Computed values

Crystal; Space group; Method; Bulk modulus B0 [GPa]; observed
Sc4InSe6; Cmcm; r2SCAN+rVV10; 52; -
monoclinic Bi3 La1 Te6; P2₁/m; DFT (r2SCAN); 27; -
orthorhombic lithium carbide; Immm; DFT (r2SCAN); 44; bulk modulus = 39 GPa (powder, synchrotron XRD in a diamond anvil cell)
rock-salt ScSe; Fm-3m; r2SCAN+rVV10; 92; -
tetragonal Cu1 Mn31 N32; I4/mmm; DFT (r2SCAN); 211; -
cubic Ga8 Pd16 Sb1 Zr7; Fm3̄m; DFT-PBEsol; 155; -
monoclinic F8 O1 Sb2; C2/c; r2SCAN+rVV10; 25; -
Ag3TaSe4; P-43m; DFT (r2SCAN); 21; -